DFT results

CaRhSb (#62)
functional: DFT-r2SCAN
interband imaginary permittivity ε″ at 3 eV: 9.1
interband imaginary permittivity ε″ at 5 eV: 6.2

Ag2SbSiTe4 (#42)
functional: r²SCAN+rVV10
elastic stiffness constant C44: 11.5 GPa
elastic stiffness constant C55: 15.2 GPa
elastic stiffness constant C66: 11.5 GPa

monoclinic MnSO3·3H2O
functional: r²SCAN+U+rVV10
me* (16° from [100]): 4.5 m₀
electron effective mass me* at 16° from the (001) normal: 7.5 m₀
conduction-band effective mass along b: 13 m₀

ZnMn(SeO4)2 (#119)
functional: r²SCAN+U
average Bader volume per Zn atom: 8.9 Å3
average Bader volume per Mn atom: 9.4 Å3
average Bader volume per Se atom: 8.0 Å3
average Bader volume per O atom: 13.5 Å3

Tl2CrTi2S6 (#2)
functional: DFT-r2SCAN
electric field gradient (EFG) Vzz at thallium nuclei: -11.9 ×10²¹ V/m²
Tl quadrupolar asymmetry parameter ηQ: 0.31
electric field gradient (EFG) Vzz at chromium nuclei: 1.78 ×10²¹ V/m²
Cr quadrupolar asymmetry parameter ηQ: 0.22
magnitude of the Cr quadrupole coupling constant: 6.45 MHz
highest nuclear quadrupole resonance frequency of chromium: 3.25 MHz

TlInCl2 (#99)
functional: r²SCAN+rVV10
E_hull: 47 meV per atom
cohesive energy of the solid: 2.99 eV per atom
volumetric mass density: 5.47 g/cm3
spin-orbit-corrected formation energy per atom: -1.037 eV per atom

CaY5Mg6 (#71)
functional: DFT-r2SCAN
D(EF): 0.81 per eV per atom

C12H15N2O4Re (#2)
functional: r²SCAN+rVV10
mean Bader effective charge QB of N: -1.32 e
mean Bader effective charge QB of H: 0.09 e
mean Bader effective charge QB of Re: 2.89 e
mean Bader effective charge QB of C: 0.19 e
mean Bader effective charge QB of O: -0.95 e

Y2RhIr3P4 (#115)
functional: DFT-r2SCAN
plasma frequency: 3.53 eV
root mean square (RMS) electron velocity on the Fermi surface: 4.21 ×10⁵ m/s
electrical resistivity times electron MFP: 18.9 ×10⁻¹⁶ Ω m²
smallest principal plasma frequency: 2.91 eV
max. plasma freq.: 3.81 eV
ρ × λ (best axis): 16.7 ×10⁻¹⁶ Ω m²

shortite Na2Ca2(CO3)3
functional: DFT-r2SCAN
cell volume per atom: 12.0 A^3/atom
expt.: volume = 12.12 Å³/atom (diffraction)

HgVCl3 (#2)
functional: r²SCAN+U+rVV10
worst-axis resistivity scaling figure of merit ρ0 × λ: 521 ×10⁻¹⁶ Ω m²
degree of spin polarization of the current: -30 %

Tl3TeS3 (#12)
functional: r²SCAN+rVV10
mean Bader effective charge QB of Tl: 0.56 e
mean Bader effective charge QB of Te: 0.79 e
mean Bader effective charge QB of S: -0.82 e